Simulation summary

compound & space group & experimental value & method & calculated widest band gap in the vicinity of the Fermi level [eV] & calculated electronic gap between occupied and empty levels [eV] \\
\hline
tetragonal SrTiO3 & I4/mcm & band gap = 3.25 eV (perovskite, single crystal, 8 K, time-gated photoluminescence) & vdW-DF3-opt2 & 1.970 & 1.970 \\